First-principles data

perovskite-type NbO3Rb (space group Amm2) by PBEsol -> distance from niobium to the furthest atom in its first coordination sphere 2.247 Å
MgSnSSe (space group R3m) by PBE -> volume 23.3 A^3/atom
KCaCO3F (space group P-6m2), -2.4% biaxial strain in the (0001) plane by PBEsol -> theoretical energy band gap 4.42 eV
NbSe8W3 (space group Imm2), +3% shear strain between [001] and [010] by TPSS -> theoretical energy band gap 0.00 eV
CsF (space group P6_3/mmc) by PBE+SOC -> volume 33.3 A^3/atom [lab value: CsF (Fm-3m): volume = 27.11 Å³/atom (diffraction)]
ordered CdSe0.5Te0.5 (space group P3m1), -0.8% biaxial strain in the (0001) plane by PET-OMat-S (machine-learned potential) -> total energy per atom referenced to zero strain 0.895 meV atom⁻¹, half-trace of the in-plane stress tensor (compression negative) -0.553 GPa
BInSb2 (space group P3m1) by PBE -> bulk modulus B 49 GPa
HfGeO4 (space group I-4m2) by LDA -> mh* (harmonic average over directions) 3.617 m_0